| crystal | space group | system | measured | theory | result |
|---|---|---|---|---|---|
| Sr$_2$CaGa$_3$Sn$_3$H$_3$ | R3, #146 | - | - | PET-OMat-S+D3(BJ) (machine-learned potential) | formation enthalpy -0.49 eV/atom |
| LaCu$_2$ | P6/mmm, #191 | - | - | r2SCAN meta-GGA | lowest zone-center optical phonon frequency (negative if imaginary) 118.0 1/cm |
| SnGeSi$_2$O$_8$ | Imm2, #44 | - | - | GGA-PBEsol | a 6.164 Å; length of lattice vector b 6.316 Å; unit-cell parameter c 5.748 Å; D$_{calc}$ 5.573 g/cm³; average nearest-neighbor distance ⟨d$_{NN}$⟩ 1.805 Å; minimum first-shell distance around O 1.753 Å |
| Sc2ZnO4 | R3m | - | - | rigid-ion Morse (force field) | elastic stiffness c44 70.52 GPa; ν (Hill average) 0.351; longitudinal sound velocity v$_l$ (polycrystalline) 7.577 km/s; isotropic aggregate V$_S$ 3.626 km/s; Debye temperature (elastic) 524.6 K |
| ordered Ba0.5Ca0.5O | No. 166 | - | - | GGA-PBEsol | average volume per atom 24.3 Å3/atom |
| LaNbO$_4$ | P$\bar{4}$m2, #115 | - | LaNbO4 (C2/c): volume 13.85 Å³/atom (diffraction) | GGA-PBEsol | average volume per atom 12.3 Å3/atom |
| Hf3MoN4 | Pmn21 | +2.4% uniaxial strain along [001] | - | GGA-PBE | density of states within about 0.4 eV of the Fermi energy 0.390 states/eV per atom |
| SnO | - | free-standing 2D crystal | - | HSE06@PBE | ionisation energy 6.14 eV |